DFT results

At the r²SCAN level, Cd4ZnSTe4 (C2) shows a volume of 31.7 Å³ per atom.

According to GGA-PBEsol, MgHfBi (Fmmm) has a volume of 23.6 Å³ per atom.

At the MACE-MPA-0 (machine-learned potential) level, Pd20Zn3Cd (I4/mmm) shows a volume of 15.4 Å³ per atom.

At the r²SCAN+D3(BJ)+SOC level, NbRu3Ge2 (P4/mmm) shows a volume of 14.1 Å³ per atom.

According to MACE-MPA-0 (machine-learned potential), YTaO4 (I4_1/amd) has a volume of 15.2 Å³ per atom. In experiments on YTaO4 (P2/c), the volume is 12.25 Å³/atom (diffraction).

At the rev-vdW-DF2 level, SnPtTa4Te12 (P-1) shows a volume of 27.7 Å³ per atom.

According to PET-OMat-S (machine-learned potential), TmZnSn2 (P4/nmm) has a volume of 23.0 Å³ per atom.

At the HSE06+D3(BJ) level, TiS5 (Cmcm) shows a volume of 19.0 Å³ per atom.

At the HSE level, Cs2GeBrCl4I (I4mm) shows a volume of 35.3 Å³ per atom.

According to rSCAN, rock-salt ScN (Fm-3m) has a volume of 11.4 Å³ per atom. Experimentally, it has a volume of 11.46 Å³/atom (diffraction).

At the GGA-PBEsol level, Fe2Ni5 (C2/c) shows a volume of 10.6 Å³ per atom.

According to TM, MgSc2Pt2 (P4/mbm) has a volume of 18.9 Å³ per atom.